[r2SCAN] rhombohedral La3Ni4 (space group R-3m, rhombohedral): magnetic moment = 0.0 μB/atom
[r2SCAN] cubic Al2Ba (space group Fd-3m, cubic): calculated density = 4.13 g cm⁻³, decomposition energy ΔEd (compound minus competing phases) = 60 meV per atom, cohesive energy = 3.31 eV per atom, DOS at the Fermi level = 0.52 per eV per atom
[r2SCAN] rhombohedral AgCl3Mg (space group R-3, rhombohedral): magnetic moment = 0.0 μB/atom
[r2SCAN] monoclinic GeRh2Si (space group P21/m, monoclinic): magnetic moment = 0.0 μB/atom
[PBE] La3Ac (space group Pm-3m), (210) surface: surface energy per unit area = 0.8 J/m^2
[r2SCAN+rVV10] orthorhombic SbSeY (space group Imm2, orthorhombic), ISPIN = 1: calculated density = 6.36 g cm⁻³, cohesive energy = 4.82 eV per atom, DOS at the Fermi level = 0.038 per eV per atom
[r2SCAN+rVV10] Rb2Zn3O4 (space group Iba2): volume per atom = 15 Å³/atom
[our DFT code (r2SCAN)] SnSe co-doped with 10^18.52 cm⁻³ Ag and 10^18.4 cm⁻³ Pb and grown at 300 °C with an anion share of 1 (remark: an upper limit): log10 of the number of compensating elementary charges per cm³ = 12
[r2SCAN+rVV10] monoclinic CoTaTe2 (space group P21/c, monoclinic): maximum local moment m_max = 1.05 μB, net magnetization = 0.00 T, energy of the lowest non-ferromagnetic order relative to the ferromagnetic state = -21 meV per magnetic atom
[r2SCAN+rVV10] monoclinic Se7Sn4Sr3 (space group P21/c, monoclinic): magnetic moment = 0.0 μB/atom
[r2SCAN] hexagonal B2MoP4 (space group P63/mmc, hexagonal): bulk modulus B0 = 162 GPa
[r2SCAN+rVV10] Nb3BS (space group Cmcm), (010) surface: surface energy per unit area = 0.3 J/m^2
[r2SCAN] orthorhombic MoNi6Si (space group Cmmm, orthorhombic): calculated density = 8.98 g cm⁻³, decomposition energy ΔEd (compound minus competing phases) = 58 meV per atom, cohesive energy = 4.96 eV per atom, DOS at the Fermi level = 0.58 per eV per atom
[HSE06, with the vacuum from r2SCAN+rVV10] tetragonal AlCuSe4Si (space group I-4, tetragonal), (001) surface: HSE06 ionisation potential (IP) = 5.44 eV, E_vac − E_CBM (HSE06, most stable face) = 3.14 eV
[PBEsol] trigonal Hf2N2Po (space group P-3m1, trigonal): formation energy per atom = -1.4 eV per atom
[PBEsol] 0.5-micron InP layer with 3E16/cm³ doping: mixing energy relative to the binary end members = 0.0 meV per atom
[r2SCAN+rVV10] trigonal Mo12PtSe36W6 (space group P3m1, trigonal): formation energy per atom = -0.7 eV per atom
[r2SCAN] Ge2NaO6Sc pyroxene: calculated bandgap = 4.5 eV
[our DFT code (r2SCAN)] Zn-doped AlSb (10^18.7 cm⁻³) grown at 520 °C with an anion share of 0.5 (remark: an upper limit): log10 of the number of compensating elementary charges per cm³ = 12
[r2SCAN] Na3RhCl6 (space group P-31c): volume per atom = 24 Å³/atom
[r2SCAN] tetragonal O8PoSi2Zr (space group I-4m2, tetragonal): magnetic moment = 0.0 μB/atom
[our DFT code (LDA)] Bi impurity in Rh at 400 °C and −0.5 GPa (remark: positive pressure is hydrostatic tension): vacancy–solute binding energy = 0.601 eV, relaxation volume V_rel of the solute atom = 8.45 Å³, attempt frequency = 2.29 THz, log₁₀[D_solute/(cm² s⁻¹)] = -25.44
[r2SCAN] monoclinic Cu4Hf3Sn4 (space group C2/m, monoclinic): formation energy per atom = -0.2 eV per atom
[r2SCAN+rVV10] orthorhombic CuLiO2 (space group Cmme, orthorhombic): volume per atom = 10 Å³/atom
[r2SCAN] SmSF (space group Amm2): formation energy per atom = -3.4 eV per atom
[our DFT code (r2SCAN)] TiN on 2.75 nm HfO2 and 0.4 nm SiO2, cap plane with 2 Al and 1 Ta, oxygen plane with 3 vacant, contact plane with 4 vacant: VT = 0.142 V, log₁₀(J_gate) = -5.68 A/cm², Qch/q = 9.56 10¹²/cm², effective work function = 4.35 eV
[r2SCAN] orthorhombic LaPt (space group Cmcm, orthorhombic), (010) surface: work function φ = 2.5 eV
[HSE06] trigonal CdO6PbTe (space group P312, trigonal): calculated bandgap = 2.2 eV
[VASP (PBEsol with hybrid band edges)] Ag-doped SnSe (10^20.15 cm⁻³) grown at 490 °C with an anion share of 1: base-10 logarithm of the hole concentration per cm³ = 19.89, log10 of the number of compensating elementary charges per cm³ = 18.72, log₁₀ of the solute saturation concentration in cm⁻³ = 19.15, supersaturation in energy terms = 0.228 eV
[r2SCAN] Na2MoO4 (space group I-42d): electronic contribution to the dielectric constant from r2SCAN = 2.39
[r2SCAN] M'-LuO4Ta: εs = 18; vs experiment: static permittivity 16.2 (M'-type fergusonite, P2/a, ceramic, 300 K, infrared reflectivity fit)
[r2SCAN] rhombohedral Ge2PdSeTe3 (space group R-3m, rhombohedral): magnetic moment = 0.0 μB/atom